Computed values

PBEsol gives orthorhombic tungsten vanadium carbide WV2C (Cmcm) (+3% strain applied along the [100] axis) a volume of 11.2 Å³ per atom.

PBEsol predicts that rhombohedral gallium aluminum arsenide Ga5Al3As8 (R3m) (+1% uniaxial deformation along [11-20], cell otherwise fixed) has a mean electron effective mass of 0.05 electron masses.

PBEsol predicts that orthorhombic CaB2O4 (Cccm) has a volume of 9.6 Å³ per atom. In the lab, CaB2O4 (Pccn) shows a volume of 10.35 Å³/atom (diffraction).

PBEsol+SOC predicts that trigonal Li3LuBi2 intermetallic (P-3m1) has a density of states within about 0.2 eV of the Fermi level of 0.146 states/eV per atom.

PBEsol predicts that tetragonal Mo3Ga2 intermetallic (P4/mbm) (same cell size and shape as Mo3Al2) has a density of states within about 0.2 eV of the Fermi level of 0.757 states/eV per atom.

rev-vdW-DF2 gives trigonal Ti3PtS6Se2 (P3m1) a formation energy of -1.14 eV per atom.

r2SCAN predicts that tetragonal Cs2ZrClBr5 (I4mm) has a density of 4.042 g/cm³, a mean distance to the nearest neighbour of 2.872 Å, a lattice constant a of 7.724 Å, a lattice constant c of 10.91 Å and a mean distance from the Zr site to its 6 nearest neighbours of 2.611 Å.

PBEsol predicts that trigonal potassium scandium bromide KSc2Br6 (P-31m) has a density of states within about 0.2 eV of the Fermi level of 1.006 states/eV per atom.

CHGNet 0.3.0+D3(BJ) (machine-learned potential) predicts that orthorhombic C6H10N2O4 (Ibam) (at 4.5 gigapascals) has a volume of 6.7 Å³ per atom. In experiments on C6H10N2O4 (Ibam) at ambient pressure, the volume is 8.17 Å³/atom (293 K, diffraction).

r2SCAN+D3(BJ) gives rhombohedral zirconium titanium tin sulfide ZrTiSnS6 (R3) a theoretical band gap of 0.59 eV.

RPA@PBEsol gives rhombohedral PtCo3Ga4 intermetallic (R3) (nonmagnetic calculation) (remark: doubtful: it includes the strain energy of another functional's geometry) an energy relative to the ferromagnetic start of 29.42 meV per Co atom.

HSE06 gives orthorhombic Cd4OS3 (Pmn21) (-3% strain applied along the [100] axis) a theoretical smallest direct gap of 1.689 eV, an energy relative to the unstrained cell of 3.560 meV/atom and a uniaxial stress, positive in tension of -1.636 GPa.

HSE06 gives monoclinic hafnium palladium cobalt silicide HfPd2CoSi4 (Pm) a theoretical band gap of 0.00 eV.

LDA predicts that cubic cobalt fluoride CoF2 (Pa-3) (two-up, two-down spin sequence) has a density of states within about 0.4 eV of the Fermi level of 1.323 states/eV per atom, a largest spin moment on one atom of 2.465 μB and an energy relative to the parallel start of 48.12 meV per Co atom. When CoF2 (P42/mnm) is measured, the ordered moment is 2.57 μB (for Co, at a low temperature).

PET-OMAD-S (machine-learned potential) gives orthorhombic rubidium lead selenide Rb2PbSe2 (Ibam) a volume of 38.8 Å³ per atom.

PBEsol gives tetragonal Ta2Cr intermetallic (I4/mmm) an elastic constant C13 of 167.9 GPa, an elastic constant C33 of 330.7 GPa, an elastic constant C44 of 29.75 GPa, a Poisson's ratio (Hill average) of 0.403, a longitudinal speed of sound in a polycrystal of 4.389 km/s and a transverse speed of sound in a polycrystal of 1.771 km/s.

r2SCAN gives trigonal Li2Nb2Se3S (P3m1) a hole mass (harmonic mean over directions) of 0.629 m_e, a shear modulus (Hill average) of 52.63 GPa, a Young's modulus (Hill average) of 128.1 GPa, an elastic constant C11 of 171.2 GPa and an elastic constant C12 of 45.81 GPa.

PBEsol gives cubic vanadium bismuth oxide VBiO3 (Pm-3m) (same cell size and shape as AlBiO3) a density of states within about 0.2 eV of the Fermi level of 0.488 states/eV per atom and a largest spin moment on one atom of 0.055 μB.

rMS-RPBEl predicts that tetragonal FeNiPt6 intermetallic (I4/mmm) has a net magnetic moment of 0.78 μB per atom.

MACE-MPA-0 (machine-learned potential) predicts that CeIrCoSi2 (C2) has a transverse speed of sound in a polycrystal of 2.919 km/s and an elastic Debye temperature of 382.2 K.

r2SCAN predicts that monoclinic TiAl5TaFe2 intermetallic (Cm) has a density of states within about 0.2 eV of the Fermi level of 0.610 states/eV per atom, a spin polarisation near the Fermi level of -4.46 % and a largest spin moment on one atom of 1.942 μB.

MGGAC gives monoclinic Au2SiTe3 (Cm) a density of states within about 0.4 eV of the Fermi level of 0.340 states/eV per atom.

PBEsol predicts that rhombohedral strontium tin zirconium oxide SrSnZr2O6 (R3) has a bulk modulus of 80 GPa.

PBEsol predicts that orthorhombic vanadium tungsten chromium nitride V4WCr3N4 (Amm2) has a lowest optical phonon at the zone centre (negative if imaginary) of 143.1 cm⁻¹.

r2SCAN predicts that hexagonal yttrium silver silicide YAgSi (P63/mmc) has a bulk modulus of 92 GPa.

LDA gives Ge3Si (P21/m) (+2% biaxial strain in the (001) plane, other dimensions held) (remark: without LO-TO splitting) a highest zone-center phonon frequency of 452 cm⁻¹.

r2SCAN gives NiAs-type AlAs (P63/mmc) a density of states within about 0.2 eV of the Fermi level of 0.165 states/eV per atom and a mean Fermi velocity of 6.998 10⁵ m/s.

PBEsol gives tetragonal Ti4Mn2Ir4NiPtAl4 (I-42m) a density of states within about 0.4 eV of the Fermi level of 0.358 states/eV per atom.

rVV10 gives orthorhombic FePt2Co intermetallic (Pmmm) a theoretical band gap of 0.00 eV.

r2SCAN gives SrNb2O6 (P-31m) (remark: doubtful) a hole mass (harmonic mean over directions) of 3.635 m_e.

optB88-vdW gives hexagonal InB2N3 (P63/m) (at 2 gigapascals) a hole mass (harmonic mean over directions) of 1.612 m_e.

HSE06 gives BaCa3O4 (Cmmm) (at 1.5 GPa) a theoretical band gap of 4.31 eV.